At the MACE-MPA-0 (machine-learned potential) level, monoclinic HfZrPdP (P2_1/m, No. 11) shows a B_0 of 152 GPa. According to HSE03, tetragonal Zn4GeSiO8 (I-4, No. 82) (+1% uniaxial strain along [110]) has a calculated electronic band gap of 3.79 eV. According to MACE-MPA-0 (machine-learned potential), trigonal MgGeN2 (P3m1, No. 156) (+3% uniaxial strain along [0001]) (remark: without LO-TO splitting) has a highest-frequency Γ mode without LO–TO splitting of 764 1/cm. According to B3LYP, orthorhombic Cu2HOI (Pnma, No. 62) has a calculated lowest direct band-gap energy E_dir of 2.685 eV. At the PET-OMat-S (machine-learned potential) level, cubic V4CN3 (Pm-3m, No. 221) (at 7.5 GPa) shows a B_0 of 339 GPa. According to PET-OMat-S (machine-learned potential), trigonal TiMoN2 (P-3m1, No. 164) has a second-order elastic constant C44 of 211.4 GPa. At the WC level, PbTaO3 (Pm-3m) shows a near-Fermi-level density of states (DOS, window half-width ≈ 0.2 eV) of 0.435 states/eV per atom. At the rev-vdW-DF2 level, monoclinic Pt2SSe3 (Pm, No. 6) (Pm order with 33% unlike pairs) shows a heat of formation of -0.39 eV atom⁻¹. According to DFT-PBE, tetragonal Co4Hf4Ge7 (I4/mmm, No. 139) has an average volume per atom of 15.1 Å3/atom. At the MS2 level, cubic Na3SbSe4 (-1.2% biaxial strain in the (001) plane) shows a calculated electronic band gap of 1.36 eV. At the PET-OMAD-S (machine-learned potential) level, cubic NaBi2 (Fd-3m, No. 227) shows an average volume per atom of 33.1 Å3/atom. At the HSE06@PBE level, α-Ga2O3 (R-3c, No. 167) (+1.5% shear strain between [0001] and [1-100]) shows a calculated electronic band gap of 4.39 eV. Experiment gives unstrained Ga2O3 (α, corundum, R-3c) a band gap of 5.1 eV. According to DFT-PBE, Ta2PSbS2 (Cm) (+1.5% shear strain between [010] and [100]) has a calculated electronic band gap of 0.00 eV. According to PBE0@PBE, hexagonal MgSe (P6_3mc, No. 186) has a calculated electronic band gap of 4.13 eV. Experiment gives MgSe (zincblende, F-43m) a band gap of 4.0 eV. According to GFN1-xTB (tight binding), anatase TiO2 (I4_1/amd, No. 141) (+1.2% uniaxial strain along [001]) (remark: without LO-TO splitting) has a highest-frequency Γ mode without LO–TO splitting of 540 1/cm. When unstrained TiO2 (anatase, I41/amd) is measured, the highest zone-centre phonon is 639 cm⁻¹ (powder, Raman). At the MACE-MPA-0 (machine-learned potential) level, tetragonal Sc4CuAgAl2 (P4/mmm, No. 123) (+2% biaxial strain in the (001) plane) shows a strain energy of 4.725 meV per atom and an average in-plane normal stress (+ tensile, − compressive) of 1.986 GPa. At the rigid-ion Morse (force field) level, TiSi3O8 (P-4m2) (Pmm2 order) shows an average volume per atom of 18.5 Å3/atom. At the SevenNet-0 (machine-learned potential) level, Hf6C5 (C2/m) shows a B_0 of 208 GPa. At the PBE+D3(BJ) level, orthorhombic HfGe2SiO8 (Pmm2, No. 25) (on the lattice of HfGe2TiO8) shows an average nearest-neighbour interatomic distance of 1.870 Å and a mean distance between the silicon site and the 4 closest atoms of 1.832 Å. At the DFT-PBEsol level, cubic PtGe (F-43m, No. 216) (on the lattice of SnGe) (remark: without LO-TO splitting) shows a highest-frequency Γ mode without LO–TO splitting of 112 1/cm. At the DFT-PBEsol level, a sheet of BiSbS3 shows a mean in-plane stiffness (2D Young's modulus) of 71.79 N/m. According to DFT (r2SCAN), tetragonal Au (I4/mmm, No. 139) has a near-Fermi-level density of states (DOS, window half-width ≈ 0.2 eV) of 0.268 states/eV per atom, a Fermi-surface average of v_F of 14.60 10⁵ m/s, a second-order elastic constant C11 of 138.9 GPa, a second-order elastic constant C12 of 144.0 GPa, a second-order elastic constant C13 of 144.4 GPa and a second-order elastic constant C33 of 213.2 GPa. At the DFT-PBEsol level, tetragonal LiAlO2 (P4_12_12, No. 92) (+0.8% biaxial strain in the (001) plane) shows a lowest zone-centre optic mode frequency (negative when imaginary) of 122.6 1/cm, a mean high-frequency relative permittivity of 2.775, an isotropically averaged refractive index n(λ → ∞) of 1.666 and a signed birefringence (n_ε − n_ω) of -0.022. Experiment gives unstrained LiAlO2 (γ, P41212) a refractive index of 1.6197 (single crystal, at 633 nm, in the basal plane). At the DFT-PBEsol level, ScTiO3 (R-3c) shows a near-Fermi-level density of states (DOS, window half-width ≈ 0.2 eV) of 0.447 states/eV per atom, an electron spin polarization in an energy window around E_F of 73.64 % and a maximum atom-resolved spin moment of 0.539 Bohr magnetons. At the PBE+D3(BJ) level, trigonal Ga4Te3Se (P3m1, No. 156) shows a G_H of 17.40 GPa, a Young's modulus (Voigt–Reuss–Hill average) of 43.28 GPa, a second-order elastic constant C11 of 75.21 GPa, a second-order elastic constant C12 of 19.38 GPa and a second-order elastic constant C13 of 10.97 GPa. At the PBE+D3(BJ) level, InGaSSe (P3m1) (-3% biaxial strain in the (0001) plane) shows a length of lattice vector a of 3.703 Å, a c-axis length of 16.32 Å, a mass density of 5.064 g/cm3, an average nearest-neighbour interatomic distance of 2.481 Å, a d_min(Se–first shell) of 2.462 Å and a longest Se–X distance (X = first-shell neighbor) of 2.591 Å. According to DFT (r2SCAN), orthorhombic ZrHfSi2 (Pmmm, No. 47) has a heat of formation of -0.50 eV atom⁻¹. At the PBEsol+D3(BJ) level, rhombohedral CuZnPb2O6 (R3, No. 146) (remark: doubtful: the run may have ended in a false, metastable or unconverged electronic or spin state) shows a magnetization M of 0.00 μ_B/atom. According to GFN1-xTB (tight binding), GeSi2N4 (P21/m) (+1.6% biaxial strain in the (001) plane) has an average volume per atom of 12.1 Å3/atom. According to DFT-PBE, orthorhombic P2Se5 (Fdd2, No. 43) has a hole conductivity effective mass (directional harmonic mean) of 0.917 mₑ. According to BLYP+U, tetragonal Pb2TiSnO6 (P4/mmm, No. 123) has a calculated electronic band gap of 1.80 eV. At the PBE+U level, Li2Mn3SeO8 (R-3m) shows a maximum atom-resolved spin moment of 4.140 Bohr magnetons.